We ran AM05 on Pb3Bi2S6 (space group Cmcm, no. 63) and found that its a-axis lattice constant is 4.075 Å, its b-axis lattice constant is 13.408 Å and its c is 20.609 Å. In experiments on it, a = 4.09, b = 13.58, c = 20.51 Å (diffraction, on the paper's own axes).